{"compound": "Sm2Ti2O7", "space_group": "Fd-3m", "method": "HSE", "remark": "4f levels left out", "computed VBM–CBM gap [eV]": 4.51, "experiment": "band gap 3.5 eV"}
{"compound": "RbNa₃Hg", "space_group": "P2₁/m, No. 11", "method": "r2SCAN+rVV10", "ΔH_f [eV per atom]": -0.10}
{"compound": "C49-TiSi₂", "method": "r2SCAN+rVV10", "volume [Å3/atom]": 14.1, "experiment": "TiSi2 (Fddd): volume 14.14 Å³/atom (diffraction)"}
{"compound": "κ-Co3AlC", "space_group": "Pm-3m", "method": "r²SCAN", "largest atom-resolved magnetic moment [Bohr magnetons]": 0.99, "μ_0M [T]": 0.65, "absolute DOS spin polarization at E_F [%]": 5, "ferromagnetic stabilization energy relative to the lowest competing magnetic order [meV per magnetic atom]": 19}
{"compound": "MgPtIn", "space_group": "F4̄3m, No. 216", "method": "r2SCAN+rVV10", "elastic shear modulus [GPa]": 25, "Young modulus [GPa]": 68}
{"compound": "Mo3N2", "space_group": "R-3m", "method": "r2SCAN+rVV10", "elongation of the Wulff polyhedron": 1.04, "particle flatness (Wulff model)": 1, "percentage of total facet area from the dominant form in the equilibrium morphology [%]": 22, "weighted surface energy of the Wulff shape [J/m²]": 3.15, "formation energy ΔE_f for a 5 nm crystallite [eV per atom]": -0.211, "particle sphericity from the Wulff construction": 0.97}
{"compound": "BaMg₂Au₃", "space_group": "P6/mmm, No. 191", "method": "r²SCAN", "net spin moment [μB per atom]": 0.00}
{"compound": "Na₂LiNi₃O₆", "space_group": "P1̄, No. 2", "method": "r2SCAN+U", "net spin moment [μB per atom]": 0.00}
{"compound": "SiPN₃", "space_group": "P2₁, No. 4", "system": "neutral vacant N site", "method": "r²SCAN", "change in net magnetic moment per vacancy [Bohr magnetons]": 1}
{"compound": "Hf₂NiAsP", "space_group": "P6₃/mmc, No. 194", "method": "r²SCAN", "elastic shear modulus [GPa]": 85, "Young modulus [GPa]": 219}
{"compound": "C14 Mo₂Co₃Si", "system": "(213̄0) surface", "method": "r²SCAN", "surface formation energy [J/m²]": 2.80}
{"compound": "Cr₁₅Ta₁₆PoO₈₈", "space_group": "R3m, No. 160", "method": "r2SCAN+rVV10", "net spin moment [μB per atom]": 0.00}
{"compound": "RbTlS₄", "space_group": "P4/nbm, No. 125", "method": "r2SCAN+rVV10", "net spin moment [μB per atom]": 0.00}
{"compound": "PbSnS2", "space_group": "Pmc21", "method": "vdW-DF3-opt2", "calculated density [g/cm^3]": 6.42, "formation energy with respect to competing phases [meV/atom]": 11, "experiment": "PbSnS2 (teallite, Pnma): density 6.36 g/cm³ (measured specific gravity)"}
{"compound": "MoGeAs", "space_group": "C2/m, No. 12", "system": "(001) surface", "method": "r²SCAN", "E_ad (intact H₂, r2SCAN) [eV]": -0.32}
{"compound": "La₃MgO", "space_group": "Pm3̄m, No. 221", "method": "r2SCAN+rVV10", "computed VBM–CBM gap [eV]": 0.00}
{"compound": "Sr3Ga2O6", "space_group": "P21", "method": "r2SCAN+rVV10", "net spin moment [μB per atom]": 0.00}
{"compound": "L12 Ni₃Ge", "space_group": "Pm3̄m, No. 221", "method": "GGA-PBEsol", "calculated density [g/cm^3]": 9.43, "electronic density of states at the Fermi level N(E_F) [per eV per atom]": 0.51}
{"compound": "Nb₂Co₃Ge", "space_group": "P6₃/mmc, No. 194", "method": "r²SCAN", "elastic shear modulus [GPa]": 95, "Young modulus [GPa]": 246}
{"compound": "Cu₂O", "space_group": "Pn3̄m, No. 224", "system": "(111) surface", "method": "HSE06, as a correction to r2SCAN", "EA (HSE06) [eV]": 3.59, "IP (HSE06, most stable facet) [eV]": 5.55, "experiment": "ionisation energy 5.78 eV ((111) face, 90 K, 6 eV laser photoemission); Cu2O (cuprite, Pn-3m): electron affinity 3.1 eV (300 K, approximate)"}
{"compound": "Ti9C2O4", "space_group": "P-3c1", "method": "r²SCAN", "volume [Å3/atom]": 11.3}
{"compound": "FeNiAs4", "space_group": "P21/c", "system": "(100) surface", "method": "r²SCAN", "surface formation energy [J/m²]": 0.87}
{"compound": "KGaGe", "space_group": "P6₃/mmc, No. 194", "method": "r²SCAN", "lowest antisite pair formation energy [eV]": 0.47}
{"compound": "Cs₂NbF₆", "space_group": "P3̄m1, No. 164", "method": "r²SCAN", "calculated density [g/cm^3]": 4.53, "formation energy with respect to competing phases [meV/atom]": -15, "cohesion energy [eV per atom]": 4.73}